| formula | space group | case | functional | remark | result | measured |
|---|---|---|---|---|---|---|
| orthorhombic NbZrV2Si4 | Pmm2, no. 25 | - | revPBE | - | density of states within about 0.2 eV of the Fermi level 0.693 states/eV per atom | - |
| trigonal TiSi3O8 | P3m1, no. 156 | - | PBEsol | - | hole mass (harmonic mean over directions) 1.495 m_e | - |
| hexagonal Y2OTe2 | P-6m2, no. 187 | uniaxially strained by -1% along [0001] | r²SCAN | - | energy relative to the unstrained cell 1.580 meV/atom; uniaxial stress, positive in tension -1.780 GPa | - |
| MnFePd3Ni3 | P4mm | - | LDA | - | density of states within about 0.2 eV of the Fermi level 0.754 states/eV per atom; spin polarisation near the Fermi level -30.75 %; largest spin moment on one atom 3.507 μB | - |
| MnFeSiO4 | P212121 | - | PBE+U | - | largest spin moment on one atom 4.620 μB | - |
| rhombohedral indium trifluoride (InF3) | R-3c, no. 167 | - | HSE06@PBE | - | calculated band gap 6.36 eV | band gap 8.2 eV |
| monoclinic Sc4Se3Te3 | P2/m, no. 10 | - | PBE+D3(BJ) | - | hole mass (harmonic mean over directions) 0.269 m_e | - |
| monoclinic Ti4Si3Ge | P2/m, no. 10 | 10 GPa | PBEsol | - | longest distance from Si to its first shell of neighbours 2.793 Å; change in volume -6.728 % | - |
| perovskite mercury titanate | R-3c, no. 167 | uniaxially strained by +2% along [1-100] | PBEsol | - | lattice constant a 5.447 Å; lattice constant c 13.54 Å; density 8.609 g/cm³; mean distance to the nearest neighbour 2.025 Å; shortest distance from O to its first shell of neighbours 1.966 Å; longest distance from O to its first shell of neighbours 1.991 Å | unstrained HgTiO3 (R-3c): a = 5.378, c = 13.604 Å (X-ray diffraction) |
| γ-calcium orthosilicate | - | - | rigid-ion Morse (force field) | - | volume 13.9 Å³ per atom | volume 13.72 Å³/atom (diffraction) |
| rhombohedral In3AlO6 | R3, no. 146 | -2.4% uniaxial deformation along [0001], cell otherwise fixed | SevenNet-l3i5 (machine-learned potential) | - | energy relative to the unstrained cell 4.966 meV/atom; uniaxial stress, positive in tension -5.597 GPa | - |
| trigonal GaSbCl | P-3m1, no. 164 | - | LDA | doubtful: it includes the strain energy of another functional's geometry | energy of formation -0.24 eV per atom | - |
| rhombohedral TiSiC2 | R3m, no. 160 | - | PBEsol | - | volume 11.6 Å³ per atom | - |
| rhombohedral CoCu | R-3m, no. 166 | - | PBE | - | net moment 0.83 μB per atom | - |
| rhombohedral In3AlAsSb3 | R3m, no. 160 | - | PET-OMat-S (machine-learned potential) | - | lowest optical phonon at the zone centre (negative if imaginary) 35.79 cm⁻¹ | - |
| MoNb | P4/mmm | - | r2SCAN+rVV10 | - | volume 17.0 Å³ per atom | - |
| monoclinic Al2TaNbO8 | Cm, no. 8 | (010) plane strained biaxially by +1% | PBE | - | longest distance from O to its first shell of neighbours 2.224 Å; strain normal to the (010) plane -0.651 % | - |
| 4H-ZnS | P63mc | started as P63mc (form 2) | r²SCAN | - | volume 19.6 Å³ per atom | volume 19.81 Å³/atom (4-layer polytype, diffraction) |
| rhombohedral PbSiC2 | R3m, no. 160 | - | PBEsol | - | calculated band gap 0.49 eV | - |
| LiAc4HgGe2 | R-3m | +3% uniaxial strain along [0001] | PET-MAD-S 1.6 (machine-learned potential) | - | energy relative to the unstrained cell 3.270 meV/atom; uniaxial stress, positive in tension 0.391 GPa | - |
| TiMoCo | Ima2 | - | LDA | - | density of states within about 0.2 eV of the Fermi level 1.008 states/eV per atom | - |
| CdSn3Cu2O6 | P4mm | - | LDA | doubtful | largest spin moment on one atom 0.000 μB | - |
| monoclinic PtPdNi2Ge4 | Pm, no. 6 | - | LDA (VWN) | - | density of states within about 0.2 eV of the Fermi level 0.286 states/eV per atom | - |
| Cs2Ge2Cl3Br3 | P-4m2 | - | PET-OMat-S (machine-learned potential) | - | lowest optical phonon at the zone centre (negative if imaginary) -166.3 cm⁻¹ | - |